DFT results

| Crystal | Symmetry | Case | lab value | Theory | Remark | Result |
|---|---|---|---|---|---|---|
| spinel CdIn2O4 | Fd-3m | +0.8% biaxial strain in the (001) plane | - | revPBE | - | calculated Eg 1.0 eV |
| InN | P-6m2 | - | InN (P63mc): volume 15.39 Å³/atom (diffraction) | DFT-PBEsol | - | atomic volume 13 Å³ per atom |
| PtNi3Zn4 | R3 | on the lattice of PtNi3Al4 | - | DFT-PBE | - | mean nearest-neighbour (NN) spacing 2.455 Å; average nearest-neighbor distance at the 13-coordinate Zn site 2.705 Å |
| hexagonal ZrN | P63/mmc | +1% uniaxial strain along [0001], other dimensions held | - | DFT (LDA) | - | electronic density of states near the Fermi level (within about 0.2 eV) 0.275 states/eV per atom |
| rhombohedral TaSiC2 | R3m | -2.4% uniaxial strain along [1-100], other dimensions held | - | DFT-PBE | - | calculated Eg 0.0 eV |
| CuAu-type NiPt | - | - | Ni0.5Pt0.5 (alloy, Fm-3m): ordered moment 0.28 μB (for Ni, magnetic diffuse neutron scattering) | WC | - | electronic density of states near the Fermi level (within about 0.2 eV) 1.501 states/eV per atom; spin polarization ratio near the Fermi energy -57.30 %; largest local spin magnetic moment μ_spin 0.776 μ_B |
| tetragonal Sr2TiMnO6 | P4/mmm | - | - | DFT (LDA) | not the ground state | largest local spin magnetic moment μ_spin 2.500 μ_B |
| hexagonal MoReS2Se2 | P-6m2 | - | - | LDA (VWN) | - | electronic density of states near the Fermi level (within about 0.2 eV) 0.384 states/eV per atom |
| NiPd | P-6m2 | - | - | DFT-PBE | doubtful | mean magnitude of the group velocity on the Fermi surface 1.929 10⁵ m/s |
| Si2CN4 | Aea2 | +2% biaxial strain in the (001) plane | - | DFT-PBE | - | atomic volume 14 Å³ per atom |
| cubic CdGa2S4 | Fd-3m | - | CdGa2S4 (I-4): volume 22.37 Å³/atom (diffraction) | optB88-vdW | - | atomic volume 21 Å³ per atom |
| TiSi4C5 | Imm2 | - | - | DFT-r2SCAN | - | volumetric mass density 3.364 g/cc; mean nearest-neighbour (NN) spacing 1.897 Å; lattice constant a 3.115 Å; b-axis lattice constant 15.78 Å; lattice constant c 4.423 Å; average nearest-neighbor distance at the 4-coordinate Ti site 2.025 Å |
| monoclinic Ir2Au2Ga3Al3 | Pm | -1.6% uniaxial strain along [001] | - | DFT (LDA) | - | lattice constant a 5.197 Å; b-axis lattice constant 4.255 Å; lattice constant c 7.235 Å; volumetric mass density 11.09 g/cc; mean nearest-neighbour (NN) spacing 2.504 Å; shortest Au–neighbor distance in the first coordination shell 2.476 Å |
| InGaTe2 | P-6m2 | +0.8% biaxial strain in the (0001) plane | - | PBEsol+D3 | - | atomic volume 32 Å³ per atom |
| monoclinic Cd3ZnSe2Te2 | Cm | -3% uniaxial strain along [001] | - | DFT (LDA) | - | atomic volume 28 Å³ per atom |
| orthorhombic Ga2PAs | Pmn21 | -2% biaxial strain in the (001) plane | - | DFT-r2SCAN | - | d_max from Ga to its first coordination shell 2.433 Å; strain perpendicular to the (001) plane 1.694 % |
| SnGeO4 | Pmn21 | -1% uniaxial strain along [100] | - | PBE0@PBE | - | calculated lowest direct bandgap 3.589 eV |
| hexagonal CrNbVN3 | P-62m | - | - | revPBE | - | net spin moment 0.2 Bohr magnetons per atom |
| cubic Sr2HfPbO6 | Fm-3m | - | - | r2SCAN+rVV10 | - | conduction-band effective mass 0.34 m_0 |
| trigonal MoHfP2 | P-3m1 | - | - | DFT-PBE | - | calculated Eg 0.0 eV |
| Cu2WS4 | - | sheet | - | DFT-PBEsol | - | softest optical mode frequency at q = 0 (negative if unstable) 94.72 cm⁻¹ |
| monoclinic Li5V2Fe5O12 | C2 | - | - | PBE+U | - | largest local spin magnetic moment μ_spin 4.260 μ_B |
| monoclinic InLi7O4 | C2/m | - | - | DFT-PBE | - | conduction-band effective mass 0.64 m_0 |
| HfSeTe | - | sheet | - | DFT-HSE06 | - | conduction band minimum below the vacuum level 4.6 eV |
| trigonal InAlN2 | P3m1 | -3% uniaxial strain along [0001] | Al0.5In0.5N (alloy, wurtzite, P63mc): optical gap 2.56 eV (film, sputtered on sapphire, degenerate n-type 10^20-10^21 cm-3, Burstein-Moss shifted) | DFT-HSE06 | - | calculated Eg 1.9 eV |
| tetragonal BeCuO2 | I-42d | - | - | DFT-PBEsol | doubtful | electronic density of states near the Fermi level (within about 0.2 eV) 0.360 states/eV per atom; spin polarization ratio near the Fermi energy -75.77 % |
| hexagonal NaZnP | P63mc | - | - | PET-MAD-S 1.6 (machine-learned potential) | - | bulk modulus 41 GPa |
| As | - | sheet, +3% uniaxial strain in its plane, at right angles to a shortest lattice vector, other dimensions held | - | revTPSS | - | calculated Eg 0.9 eV |
| rhombohedral Sn2Si3Ge5 | R3m | +1.5% uniaxial strain along [0001] | - | GFN1-xTB (tight binding) | - | atomic volume 25 Å³ per atom |
| Pb3SnTi2O9 | P4mm | - | - | DFT-PBE | - | softest optical mode frequency at q = 0 (negative if unstable) 25.01 cm⁻¹ |
| orthorhombic Ni5AuSn2 | Amm2 | at 5 GPa | - | DFT-r2SCAN | - | electronic density of states near the Fermi level (within about 0.2 eV) 0.538 states/eV per atom |
| rock-salt MgS | Fm-3m | - | - | HSE06@PBE | - | calculated lowest direct bandgap 4.879 eV |